Computed values

formula; space group; system; expt.; functional; cell volume per atom [Å3/atom]
hexagonal BaGeP; #187; -; -; MS2; 26.9
rhombohedral Al5As2P2Sb; #160; -; -; HISS; 22.8
monoclinic AgAuBa2Sb2; #7; +1% uniaxial deformation along [100]; -; HISS; 31.7
hexagonal InN; -; -2.4% uniaxial deformation along [11-20]; unstrained InN (P63mc): volume 15.39 Å³/atom (diffraction); GFN1-xTB (tight binding); 17.3